Simulation summary

At the DFT-PBEsol level, Si3C2Ge (space group I-4m2) (remark: without LO-TO splitting) shows a highest phonon wavenumber at q = 0 (without LO–TO splitting) of 742 cm⁻¹.
According to DFT-PBEsol, a (010)-oriented HfZrO4 surface (space group Pc) (10.1 Å thick film) has a calculated bandgap energy of 3.5 eV.
At the LAK level, a free-standing 2D crystal of SnO (space group Pmn21) (3 ML) shows a calculated bandgap energy of 2.2 eV. Experiment gives SnO (P4/nmm) an optical gap of 4.2 eV (nanostructure, 1 layer, electron energy-loss onset).
At the PW91 level, a (11-20)-oriented Pb3SSeTe surface (space group P3m1) (8.7 Å thick film) shows an E_vac − E_CBM of 3.7 eV.
According to MACE-MPA-0 (machine-learned potential), a neutral N-site vacancy (next to 1 Si) in Mg4SnSi3N8 (space group P-4) (pure-element reservoirs, 32-atom supercell) has a ΔE_f of 2.6 eV.
According to DFT-PBEsol, B2 FeCo (space group Pm-3m) has a total magnetic moment per atom of 2.3 Bohr magnetons per atom. In the lab, it shows a saturation moment per atom of 2.5 μB (0 K).
At the PBE0 level, In3P2As (space group Imm2) shows a calculated E_g^dir of 1.593 eV.
At the PBE+D3 level, the (0001) surface of corundum-type In2O3 (space group R-3c) (9.7 Å film) shows an E_vac − E_CBM of 5.1 eV. As measured, In2O3 (Ia-3) has an electron affinity of 4.5 eV.
At the DFT-PBE level, a (110)-oriented Sc2InN3 surface (space group I4/mmm) (9.2 Å thick film) shows a valence band maximum below the vacuum level of 4.1 eV.
According to vdW-DF-C09, InGaNSb (space group P3m1) (remark: doubtful: it includes the strain energy of another functional's geometry) has a heat of formation of 0.0 eV per atom.
According to DFT-PBEsol, the (11-20) surface of rhombohedral Al4C3 (space group R-3m) (8.4 Å film) has an E_vac − E_CBM of 3.9 eV.
According to MACE-MPA-0 (machine-learned potential), substitutional Al on the Ge site (site 3 of 3) in Ge3Si3N8 (space group Cc) (1/6 substitution) has a substitution energy of -2.1 eV.